First-principles data

crystal; space group; case; method; remark; result; observed
HfO3; Cmcm, no. 63; biaxially strained by +1% in the (010) plane; rev-vdW-DF2; -; mean electron effective mass 1.03 m_e; -
Ti6O; P-31c; -1% biaxial strain in the (0001) plane; r2SCAN-L; -; density of states within about 0.4 eV of the Fermi level 0.807 states/eV per atom; -
Sc3HfAg4; I4/mmm, no. 139; I4/mmm ordering, 42% unlike pairs; r2SCAN; -; volume 19.8 Å³/atom; -
ZrCoPtAl; F-43m, no. 216; -; PBEsol; -; net magnetic moment 0.33 μB/atom; -
NaAlSiTe4; I-4, no. 82; -; PBEsol; -; theoretical smallest direct gap 1.779 eV; -
Ag2Sb2MnTe6; C2/m; -; HSE06; -; net magnetic moment 0.39 μB/atom; -
NbV5; P-3m1, no. 164; -; LDA; -; density of states within about 0.2 eV of the Fermi level 1.662 states/eV per atom; -
FePd3Ni12; P4/mmm, no. 123; -; MACE-MPA-0 (machine-learned potential); -; formation energy 0.01 eV/atom; -
ScSb3Se4TeS; Pm, no. 6; under 4.5 GPa; HSE06+D3; -; "lattice constant a 6.839 Å; lattice constant b 3.888 Å; lattice constant c 9.489 Å; density 6.014 g/cm³; mean distance to the nearest neighbour 2.662 Å; shortest distance from Sc to its first shell of neighbours 2.677 Å"; -
ordered MgMn2Se2Te0.5S0.5; Cm, no. 8; -; LDA; doubtful: it includes the strain energy of another functional's geometry; formation energy -0.34 eV/atom; -
RbKLiSb; P-6m2, no. 187; -; TASK; -; theoretical band gap 2.26 eV; -
HfTaV2O6; R3, no. 146; under 20 GPa; HSE06; -; theoretical band gap 0.00 eV; -
Pu3Ga; P4mm; -; PBEsol; -; formation energy -0.51 eV/atom; Pu3Ga (Pm-3m): formation enthalpy -158.2 kJ/mol (solution calorimetry)
KTaO3; Fd-3m; -; LAK; -; volume 15.1 Å³/atom; KTaO3 (Pm-3m): volume 12.69 Å³/atom (298 K, diffraction)
Sc9Al3N2; P-3m1; at 16 GPa; r2SCAN; -; change in volume -12.69 %; -
HfTa3Si2Ge2; Pm; -; rev-vdW-DF2; -; volume 16.5 Å³/atom; -
Zr4N4AtI3; Amm2; -; HSE06+D3(BJ); doubtful: it includes the strain energy of another functional's geometry; energy relative to the Fmm2 order 0.826 meV/atom; -
Mo2Ru3Ni3; P-6m2, no. 187; -; PET-OMat-S (machine-learned potential); -; "shear modulus (Hill average) 107.8 GPa; Young's modulus (Hill average) 283.1 GPa; elastic constant C11 388.6 GPa; elastic constant C12 184.8 GPa; elastic constant C13 171.7 GPa; elastic constant C33 440.1 GPa"; -
KNa2VO4; I-42m; -; r2SCAN; -; volume 14.9 Å³/atom; -
YHfCoGe2; I-4m2; -; PBEsol; -; "density 8.648 g/cm³; mean distance to the nearest neighbour 2.630 Å; lattice constant a 3.994 Å; lattice constant c 11.35 Å; mean distance from the Hf site to its 4 nearest neighbours 2.560 Å"; -
L10 CoPt; P4/mmm; +0.5% uniaxial strain along [001]; PBEsol; -; "density of states within about 0.2 eV of the Fermi level 1.078 states/eV per atom; mean Fermi velocity 3.876 10⁵ m/s; spin polarisation near the Fermi level -62.06 %; largest spin moment on one atom 1.838 μB; energy relative to the unstrained cell 0.150 meV/atom; uniaxial stress, positive in tension 1.209 GPa"; CoPt (P4/mmm): ordered moment 1.7 μB (for Co, on a powder)
BaPrAlO4; Cmcm, no. 63; -; HSE06; -; theoretical band gap 3.75 eV; -
AgAl4; R-3m, no. 166; under uniaxial strain of -3.6% in the [1-100] direction, other dimensions fixed; HSE06; -; theoretical band gap 0.00 eV; -
Sn6Ge5Si; P3m1, no. 156; -; GFN1-xTB (tight binding); -; volume 28.4 Å³/atom; -